First-principles data

Crystal	Symmetry	Case	Theory	Remark	Result	expt.
MnTe	P63/mmc	-	LDA	-	volume 17.4 Å³/atom	MnTe (Fm-3m): volume = 26.73 Å³/atom (diffraction)
GeC	-	2D slab, +1.6% uniaxial strain along the shortest lattice vector, other dimensions fixed	GFN1-xTB (tight binding)	-	energy relative to the unstrained cell 5.208 meV/atom; uniaxial stress, positive in tension 2.209 N/m	-
LiMnRhO4	Imma	-2% uniaxial strain along [100]	PET-OMat-S (machine-learned potential)	-	energy relative to the unstrained cell 2.428 meV/atom; uniaxial stress, positive in tension -3.706 GPa	-
WO2Cl2	Pmc21	-	rev-vdW-DF2	-	calculated band gap 1.86 eV	WO2Cl2 (Cc): band gap = 2.8 eV (UV-vis diffuse reflectance)
MgPbO2	P4mm	-	rev-vdW-DF2	-	elastic constant C33 13.14 GPa; elastic constant C44 1.93 GPa	-
GeSi3	C2	-	PBE	-	lattice constant a 9.520 Å; lattice constant b 6.744 Å; lattice constant c 6.740 Å; density 3.398 g/cm³; mean distance to the nearest neighbour 2.369 Å; β of the conventional cell 134.9 °	-
ThC	Fm-3m	at the lattice parameters of ThN	rVV10	without LO-TO splitting	highest zone-center phonon 277 cm-1	-
MnZn2S3	I-4m2	-	PBEsol	-	magnetic moment 0.00 μB/atom	-
GaAlN2	P3m1	ε_biax = +1% in the (0001) plane, all other strains zero	GW (G₀W₀@PBEsol)	-	calculated band gap 4.16 eV	-
InTaO4	Cmmm	(100) biaxial strain, ε = -1%	PBE	-	volume 12.6 Å³/atom	unstrained InTaO4 (P2/c): volume = 11.98 Å³/atom (diffraction)
Ni	Fd-3m	at 4.5 GPa	WC	-	volume 10.8 Å³/atom	Ni (Fm-3m) at ambient pressure: volume = 10.94 Å³/atom (diffraction)
Ta4CN	P312	-	PET-MAD-S 1.6 (machine-learned potential)	-	lowest optical phonon at the zone centre (negative if imaginary) 81.34 cm⁻¹	-
TiTaNbC3	P-3m1	P-3m1 order with 33% unlike pairs	SCAN	-	density of states within about 0.4 eV of the Fermi level 0.317 states/eV per atom	-
SnSb2Te4	-	2D slab, -0.8% equibiaxial in-plane strain	PBE	without LO-TO splitting	highest zone-center phonon 166 cm-1	-
Mn4GaAlP4	C2/m	-	PBE	-	density of states within about 0.2 eV of the Fermi level 0.853 states/eV per atom; spin polarisation near the Fermi level -32.75 %; largest spin moment on one atom 0.555 μB	-
hexagonal ZnTe	P63mc	from an initial WZ structure	PBEsol	-	volume 28.0 Å³/atom	volume = 27.59 Å³/atom (diffraction)
delafossite CuInO2	R-3m	-	HSE06	-	calculated band gap 1.52 eV	-
GeSb2S4	-	2D slab	PET-OMat-S (machine-learned potential)	without LO-TO splitting	highest zone-center phonon 283 cm-1	-
SnSiGe2	R3m	(0001) biaxial strain, ε = -1%	PBEsol	-	calculated band gap 0.00 eV	-
half-Heusler CoMnSb	-	-	LDA	-	density of states within about 0.2 eV of the Fermi level 0.503 states/eV per atom; mean Fermi velocity 3.878 10⁵ m/s; spin polarisation near the Fermi level 99.93 %; largest spin moment on one atom 2.783 μB	-
Li2PdS2	Immm	-	PBE	doubtful	lowest optical phonon at the zone centre (negative if imaginary) 92.56 cm⁻¹	-
rock-salt InN	-	-	r²SCAN	without LO-TO splitting	highest zone-center phonon 284 cm-1	InN (F-43m): highest zone-centre phonon = 457 cm⁻¹ (film, Raman scattering)
CrMoS6	P4/mmm	under 4 GPa pressure	vdW-DF-C09	-	calculated band gap 0.00 eV	-
Co4GeSi3	R3	+2% uniaxial strain along [11-20]	PBE	-	energy relative to the unstrained cell 3.480 meV/atom; uniaxial stress, positive in tension 5.038 GPa	-